monoclinic As2Ni2O7 in C2/m, at 15 GPa by HSE06 hybrid DFT → calculated bandgap energy 4.65 eV
hexagonal ordered Zn0.25Mg0.75 in P-6m2 by GGA-PBEsol → V/N 20.2 Å^3/atom
rutile SnO2 in P42/mnm by r2SCAN+D3(BJ)-ATM → formation energy from the elements -1.92 eV per atom [measured: formation enthalpy = -2.006 eV/atom (tetragonal, 298 K)]
hexagonal LiO in P-62m, +2% uniaxial strain along [1-100] by PBEsol0 → calculated lowest direct band-gap energy E_dir 5.767 eV [measured: unstrained LiO (P63/mmc): optical gap = 3.0 eV (powder, 295 K, UV/Vis diffuse reflectance)]
tetragonal CaGd2InS in P4/mmm by HSE06 hybrid DFT (remark: not the ground state) → lowest optical phonon frequency at Γ (imaginary shown as negative) 41.50 1/cm
Sn3AsO4F3 in R3 by GGA-PBEsol → V/N 18.1 Å^3/atom
B19 NbPt, +5.4% shear strain between [010] and [001] by HSE06 hybrid DFT → calculated bandgap energy 0.00 eV [measured: unstrained NbPt (phase not stated): band gap = 0 eV (a metal, no gap)]
hexagonal Cl5IRb6 in P-62m by optB88-vdW (remark: doubtful: it includes the strain energy of another functional's geometry) → ΔH_mix relative to RbI (P63/mmc) and RbCl (P63/mmc) 15.62 meV per atom
trigonal MoSeTe3Ti in P3m1 by MS1 → density of states within about 0.2 eV of the Fermi energy 0.217 states/eV per atom
tetragonal IrO4Ta in I41md by SevenNet-l3i5 (machine-learned potential) (remark: without LO-TO splitting) → top zone-centre optical mode 793 1/cm
monoclinic Bi2S3SbSc6 in C2/m, -1.6% uniaxial strain along [010] by r2SCAN meta-GGA → lowest optical phonon frequency at Γ (imaginary shown as negative) 75.31 1/cm
monoclinic AgLiO4ThTl2 in Cm by HSE06 hybrid DFT → formation energy from the elements -1.75 eV per atom
CuGePSe in R3m by r2SCAN meta-GGA → crystal density 5.022 g/cm³, ⟨d_NN⟩ 2.279 Å, unit cell dimension a 3.846 Å, unit cell dimension c 19.05 Å, average Se-site bond length (4 nearest neighbors) 2.369 Å
tetragonal BaCl4Cs2 in I4/mmm by r2SCAN+D4 (remark: without LO-TO splitting) → top zone-centre optical mode 236 1/cm
tetragonal Mo3Nb5 in P4/mmm, +1% biaxial strain in the (100) plane by r2SCAN meta-GGA → V/N 17.2 Å^3/atom
ScGaWO6 in P-31c by GGA-PBEsol → reciprocal of the direction-averaged inverse hole effective mass 1.066 m_e, modulus of rigidity (Hill average) 87.99 GPa, Hill Young's modulus E_H 228.7 GPa, elastic stiffness c11 355.3 GPa, elastic stiffness c12 161.4 GPa
rhombohedral Al2BiO6Sc in R3 by HSE06 hybrid DFT → calculated bandgap energy 4.19 eV
trigonal Al3InN3P in P3m1 by r2SCAN meta-GGA → formation energy from the elements -0.77 eV per atom
tetragonal AlGa2Ge in P4/mmm by r2SCAN meta-GGA (remark: doubtful) → mean Fermi velocity ⟨v_F⟩ 12.26 10⁵ m/s
trigonal SSn in P3m1 by PET-OMAD-S (machine-learned potential) (remark: doubtful: it includes the strain energy of another functional's geometry) → formation energy from the elements -0.37 eV per atom [measured: SSn (Pnma): formation enthalpy = -100 kJ/mol (298 K)]
cubic KLiO in F-43m, on the lattice of LiAgO by r2SCAN meta-GGA → calculated bandgap energy 3.84 eV
tetragonal CGa2Mn2Y in P4/mmm, -3% uniaxial strain along [100] by HISS → density of states within about 0.2 eV of the Fermi energy 0.287 states/eV per atom, spin polarisation near the Fermi level -6.22 %, highest spin moment of any atom 3.516 μ_B, strain-induced change in total energy 9.039 meV per atom, stress along the uniaxial loading direction (positive for tension) -6.112 GPa
TaNb2V2 in Cmcm by HSE06 hybrid DFT (remark: doubtful: it relaxed to a cell whose proportions differ from the given one's by over 8%) → calculated bandgap energy 0.00 eV
cubic O6RuSr2Ti in Fm-3m by MACE-MPA-0 (machine-learned potential) → formation energy from the elements -2.62 eV per atom